First-principles data

SnSi4O9 [C2, No. 5], at 4.5 GPa / GW (G0W0 from r2SCAN) / calculated band gap 5.35 eV
CsCrSO6 [P312, No. 149] / DFT-LDA (remark: doubtful: it includes the strain energy of another functional's geometry) / heat of formation -1.82 eV per atom
Na2BrI, sheet, on the lattice of Ag2BrI / MS2 (remark: doubtful) / electron affinity χ 2.16 eV
NbMn2S6 [C2/m, No. 12] / DFT-LDA / N(E) within ~0.2 eV of E_F 0.519 states/eV per atom / spin polarization around the Fermi energy -57.89 % / largest local spin magnetic moment μ_spin 2.503 Bohr magnetons
Sr2CN2Cl2 [P-3m1] / DFT (PBEsol) / mean atomic volume 23.3 Å^3/atom; vs measured: Sr2CN2Cl2 (C2/m): volume 20.98 Å³/atom (diffraction)
CsNpAgS3 [Cmcm, No. 63], +1.2% biaxial strain in the (001) plane / DFT (PBEsol) / a 4.100 Å / unit cell dimension b 15.27 Å / lattice parameter c 10.22 Å / density 5.954 g/cm3 / mean nearest-neighbour distance 2.673 Å / minimum distance from Ag to its nearest neighbors 2.442 Å; vs measured: CsNpAgS3 (Cmcm): a = 4.077 Å (single crystal, 100 K, single-crystal X-ray diffraction, on the paper's own axes)
Ni7Mg [Fm-3m] / TM / N(E) within ~0.2 eV of E_F 1.104 states/eV per atom / spin polarization around the Fermi energy -64.35 % / largest local spin magnetic moment μ_spin 0.519 Bohr magnetons
Ca2Ni4AgBi3 [P-4m2, No. 115] / r2SCAN+rVV10 / mean atomic volume 20.2 Å^3/atom
C18H4Cl4As4S4 [P-1, No. 2], at 2 GPa / r2SCAN+D3(BJ) / calculated band gap 0.82 eV
La2Fe2CoPtB4 [C222, No. 21], -0.75% uniaxial strain along [001] / DFT (r2SCAN) / mean atomic volume 14.0 Å^3/atom
Mn6GaGe [P4/mmm, No. 123], -2% biaxial strain in the (100) plane / DFT (PBEsol) / mean atomic volume 11.8 Å^3/atom
osmium tetraoxide [I-42m, No. 121], at 4 GPa / DFT-LDA / calculated direct band gap 3.305 eV
Rb3Na6SbAs2O12 [I222, No. 23] / hybrid DFT (HSE06) / a 5.839 Å / unit cell dimension b 7.717 Å / lattice parameter c 17.53 Å / density 3.608 g/cm3 / mean nearest-neighbour distance 2.041 Å
Pb2HgS3 [I4/mmm, No. 139] / MACE-MPA-0 (machine-learned potential) / lowest zone-centre optic mode frequency (negative when imaginary) -73.36 cm⁻¹
MnAl2 [P4/mmm, No. 123], spins 120° spiral / DFT (PBEsol) / a 4.220 Å / lattice parameter c 2.593 Å / density 3.916 g/cm3 / mean nearest-neighbour distance 2.476 Å
Sr2ZrPd3Sb4 [P-4m2, No. 115] / DFT (PBEsol) / mean atomic volume 23.9 Å^3/atom
LaFe3O4 [Pm-3n, No. 223] / DFT (PBEsol) / net magnetic moment μ 0.89 μB per atom
MoReIrGe [F-43m], on the lattice of MoMnIrGe / PBEsol+SOC / N(E) within ~0.2 eV of E_F 1.003 states/eV per atom
Hg2RhAl3 [R-3m, No. 166], at 10 GPa / SCAN+rVV10 / N(E) within ~0.2 eV of E_F 0.245 states/eV per atom
AlSiTe3 [C2/m], on the lattice of InSiTe3 / GW (G0W0 from r2SCAN) / calculated band gap 1.94 eV
V2GaB [P6_3/mmc, No. 194] / hybrid DFT (HSE06) / lowest zone-centre optic mode frequency (negative when imaginary) 97.80 cm⁻¹
YTi3N4 [P63/mmc] / PET-OMAD-S (machine-learned potential) / heat of formation -1.87 eV per atom
FeCoPtPd [Pmmm, No. 47] / MACE-MPA-0 (machine-learned potential) / mean atomic volume 13.8 Å^3/atom
Mg4SnTe4Se [Cm, No. 8] / DFT (PBEsol) / mean atomic volume 33.3 Å^3/atom
Cd3Zn4S5Se2 [R3m] / DFT (PBEsol) / electron effective mass 0.11 m_e
vanadium digermanide [P6_222, No. 180], +1% biaxial strain in the (0001) plane / DFT (r2SCAN) / a 4.825 Å / lattice parameter c 6.539 Å / density 7.414 g/cm3 / mean nearest-neighbour distance 2.585 Å / minimum distance from Ge to its nearest neighbors 2.584 Å / largest Ge–ligand distance in the first coordination shell 2.791 Å; vs measured: VGe2 (C40 (CrSi2 type), P6222): a = 4.806, c = 6.634 Å (metastable, synthesized at high pressure, X-ray powder diffraction)
NaTlMnH6 [F-43m, No. 216] / PBEsol+DMFT (remark: not the ground state) / calculated band gap 1.29 eV
Sr5Bi2OTe [P4/mmm, No. 123], at 1.5 GPa / DFT (PBEsol) / calculated direct band gap 0.631 eV
MnCo7 [P-6m2, No. 187] / HSEsol / N(E) within ~0.2 eV of E_F 0.294 states/eV per atom / spin polarization around the Fermi energy -35.31 % / largest local spin magnetic moment μ_spin 3.625 Bohr magnetons
TiCo4Cu [F-43m, No. 216] / TM (remark: doubtful) / N(E) within ~0.2 eV of E_F 1.135 states/eV per atom / spin polarization around the Fermi energy -61.23 % / largest local spin magnetic moment μ_spin 1.316 Bohr magnetons
GaSeBr7 [Pc, No. 7], +2% uniaxial strain along [100] / r2SCAN+D3(BJ) / largest Br–ligand distance in the first coordination shell 2.353 Å
Na3TaSeTe3 [R3m, No. 160] / DFT (PBEsol) (remark: without LO-TO splitting) / highest-frequency Γ mode without LO–TO splitting 276 cm⁻¹